DFT results

Q: What does r2SCAN+D3(BJ)-ATM give for orthorhombic YScN2 (Pmm2)?
A: The calculated widest gap in the density of states around E_F is 0.462 eV and the calculated HOMO-LUMO energy gap ΔE_HL is 0.462 eV.

Task: estimate the HSE06 result for Na2UTe2O10 (C2/m).
Answer: calculated widest gap in the density of states around E_F 3.823 eV and calculated HOMO-LUMO energy gap ΔE_HL 3.823 eV

Task: estimate the evGW@r2SCAN result for tetragonal ordered Mg0.5Zn0.5S (P-4m2) (ε_biaxial = +1.5%, strain plane (001)).
Answer: calculated widest gap in the density of states around E_F 4.575 eV and calculated HOMO-LUMO energy gap ΔE_HL 4.575 eV

In experiments on undoped HfSe2 (P-3m1), the band gap is 1.1 eV.
Task: estimate the HSE06+D3(BJ) result for In substituting for Hf in CdI2-type HfSe2 (x_In = 25%).
Answer: calculated widest gap in the density of states around E_F 0.479 eV and calculated HOMO-LUMO energy gap ΔE_HL 0.000 eV

Q: What does HSE06 give for Mn substituting for Rh in cubic CaAgRhH6 (F-43m) (1/4 substitution) (remark: doubtful)?
A: The calculated widest gap in the density of states around E_F is 2.543 eV.

Task: estimate the r2SCAN+SOC result for a neutral Mo vacancy (site 3 of 3) in WMo3S6Te2 (Pm) (24-atom cell).
Answer: calculated widest gap in the density of states around E_F 0.447 eV and calculated HOMO-LUMO energy gap ΔE_HL 0.447 eV

As measured, MgO2 (Pa-3) has an optical gap of 4.41 eV (nanostructure, UV-Vis absorption).
Q: What does PBEsol give for Ag substituting for Mg in MgO2 (Pa-3) (1 in 16)?
A: The calculated widest gap in the density of states around E_F is 2.601 eV and the calculated HOMO-LUMO energy gap ΔE_HL is 0.000 eV.

As measured, undoped MgTe (F-43m) has a band gap of 3.5 eV (quoted in the Experimental column of Table 1).
Q: What does HSE06 give for Ga substituting for Mg in zinc-blende MgTe (1/16 substitution)?
A: The calculated widest gap in the density of states around E_F is 1.779 eV, the calculated HOMO-LUMO energy gap ΔE_HL is 0.526 eV, the total magnetization of the cell is 1 μB and the largest atomic spin magnetic moment is 0.235 μB.

Experiment gives undoped RuSi (P213) a band gap of 0.31 eV (activated resistivity).
Q: What does HSE06 give for Sr substituting for Ru in FeSi-type RuSi (P213) (1 in 16)?
A: The calculated widest gap in the density of states around E_F is 0.455 eV and the calculated HOMO-LUMO energy gap ΔE_HL is 0.455 eV.

Experimentally, undoped Sr2SnO4 (Cmce) has an optical gap of 4.6 eV (roughly, at an unstated temperature, by optical absorption).
Q: What does HSE06 give for Bi substituting for Sn in orthorhombic Sr2SnO4 (Cmce) (1/4 substitution)?
A: The calculated widest gap in the density of states around E_F is 2.026 eV, the calculated HOMO-LUMO energy gap ΔE_HL is 0.953 eV, the total magnetization of the cell is 1 μB and the largest atomic spin magnetic moment is 0.206 μB.

Task: estimate the HSE06 result for Br substituting for Se in Cd3SeTe2 (Cc) (1 in 6).
Answer: calculated widest gap in the density of states around E_F 1.327 eV and calculated HOMO-LUMO energy gap ΔE_HL 0.000 eV

As measured, HgS (P3221) has a band gap of 2.1 eV (red form).
Q: What does LDA give for alpha-HgS?
A: The calculated widest gap in the density of states around E_F is 1.267 eV and the calculated HOMO-LUMO energy gap ΔE_HL is 1.267 eV.

Q: What does OFR2 give for Ga substituting for Ge (3-fold site) in ZrGe2N4 (R3m) (1 in 8)?
A: The calculated widest gap in the density of states around E_F is 1.270 eV and the calculated HOMO-LUMO energy gap ΔE_HL is 0.000 eV.

As measured, undoped CuGaTe2 (chalcopyrite, I-42d) has a band gap of 1.24 eV (direct).
Task: estimate the HSE06 result for Ge substituting for Cu in chalcopyrite CuGaTe2 (I-42d) (1 in 16).
Answer: calculated widest gap in the density of states around E_F 1.217 eV and calculated HOMO-LUMO energy gap ΔE_HL 0.000 eV

Experimentally, LuVO4 (I41/amd) has a band gap of 3.87 eV (luminescence excitation spectra).
Q: What does DD-RSH-CAM give for scheelite LuVO4?
A: The calculated widest gap in the density of states around E_F is 5.744 eV and the calculated HOMO-LUMO energy gap ΔE_HL is 5.744 eV.

Task: estimate the r2SCANh result for a neutral H interstitial in double perovskite La2CoPtO6 (40 atoms/cell).
Answer: calculated widest gap in the density of states around E_F 0.868 eV, calculated HOMO-LUMO energy gap ΔE_HL 0.868 eV, total magnetization of the cell 11 μB and largest atomic spin magnetic moment 2.616 μB

Task: estimate the HSE12s result for Pd substituting for Ta in wolframite InTaO4 (P2/c) (1/4 substitution).
Answer: calculated widest gap in the density of states around E_F 2.057 eV, calculated HOMO-LUMO energy gap ΔE_HL 0.620 eV, total magnetization of the cell 1 μB and largest atomic spin magnetic moment 0.383 μB

Q: What does HSE06 give for a neutral Se-on-S antisite (site 2 of 4) in Pb4S3Se (P-1) (32-atom cell)?
A: The calculated widest gap in the density of states around E_F is 0.839 eV and the calculated HOMO-LUMO energy gap ΔE_HL is 0.839 eV.

Q: What does PBEsol give for N substituting for O (site 2 of 3) in tetragonal KLaTi2O6 (P4/mmm) (x_N = 4.17%) (remark: doubtful: the cell isn't fully relaxed)?
A: The calculated widest gap in the density of states around E_F is 1.233 eV and the calculated HOMO-LUMO energy gap ΔE_HL is 0.000 eV.

Task: estimate the HSE06 result for SiC2N4 (Pn-3m).
Answer: calculated widest gap in the density of states around E_F 5.567 eV and calculated HOMO-LUMO energy gap ΔE_HL 5.567 eV

Q: What does PBEsol+D3 give for the neutral In vacancy in orthorhombic MgInGaO4 (Imma) (28 atoms/cell)?
A: The calculated widest gap in the density of states around E_F is 1.849 eV and the calculated HOMO-LUMO energy gap ΔE_HL is 0.000 eV.

Task: estimate the RS-DDH result for Ge substituting for In (site 4 of 4) in orthorhombic ordered InSe0.75S0.25 (Pmm2) (1/16 substitution) (remark: doubtful).
Answer: calculated widest gap in the density of states around E_F 0.238 eV, total magnetization of the cell 0.500 μB and largest atomic spin magnetic moment 0.076 μB

Task: estimate the HSE06 result for the neutral Cs vacancy (7-fold site) in monoclinic Cs2NaVO4 (P21/m) (32 atoms/cell).
Answer: calculated widest gap in the density of states around E_F 4.469 eV, calculated HOMO-LUMO energy gap ΔE_HL 0.040 eV, total magnetization of the cell 1 μB and largest atomic spin magnetic moment 0.402 μB

Q: What does DSH+SOC give for monoclinic CdZn2Se2Te (Cm)?
A: The calculated widest gap in the density of states around E_F is 2.096 eV and the calculated HOMO-LUMO energy gap ΔE_HL is 2.096 eV.

Task: estimate the HSE06 result for tetragonal ordered Sn0.25Si0.75 (P-4m2).
Answer: calculated widest gap in the density of states around E_F 0.744 eV and calculated HOMO-LUMO energy gap ΔE_HL 0.744 eV

Task: estimate the HISS result for Mg2C3 (C2/m).
Answer: calculated widest gap in the density of states around E_F 2.653 eV and calculated HOMO-LUMO energy gap ΔE_HL 2.653 eV

Task: estimate the PBEsol result for Ga substituting for In in monoclinic CaInO2Cl (C2/m) (1/6 substitution).
Answer: calculated widest gap in the density of states around E_F 2.934 eV and calculated HOMO-LUMO energy gap ΔE_HL 2.934 eV

As measured, undoped LaVO3 (Pnma) has an optical gap of 1.0 eV (indirect absorption edge, approximate).
Q: What does CAM-B3LYP give for Cl substituting for O (5-fold site) in orthorhombic perovskite LaVO3 (1/24 substitution) (remark: not the ground state)?
A: The calculated widest gap in the density of states around E_F is 5.036 eV, the calculated HOMO-LUMO energy gap ΔE_HL is 5.036 eV, the total magnetization of the cell is 17 μB and the largest atomic spin magnetic moment is 2.228 μB.

Experiment gives CdTe (F-43m) a band gap of 1.44 eV (298 K).
Q: What does HSE06 give for cinnabar-type CdTe (P3121)?
A: The calculated widest gap in the density of states around E_F is 0.871 eV and the calculated HOMO-LUMO energy gap ΔE_HL is 0.871 eV.

Experiment gives undoped SnS2 (P-3m1) a band gap of 2.2 eV (298 K, direct).
Q: What does LDA+U give for Cu substituting for Sn in 2H-SnS2 (P-3m1) (1 in 9)?
A: The calculated widest gap in the density of states around E_F is 0.628 eV and the calculated HOMO-LUMO energy gap ΔE_HL is 0.000 eV.

Q: What does PBEsol give for N substituting for S (next to 4 Ge and 2 Sn) in SnGe2STe2 (Pm) (1 in 4)?
A: The calculated widest gap in the density of states around E_F is 0.288 eV and the calculated HOMO-LUMO energy gap ΔE_HL is 0.000 eV.

In the lab, Lu2Si2O7 (C2/m) shows an optical gap of 7.15 eV (10 K, exciton peak in synchrotron VUV luminescence excitation).
Q: What does HSEsol give for Lu2Si2O7 (P41212)?
A: The calculated widest gap in the density of states around E_F is 6.859 eV and the calculated HOMO-LUMO energy gap ΔE_HL is 6.859 eV.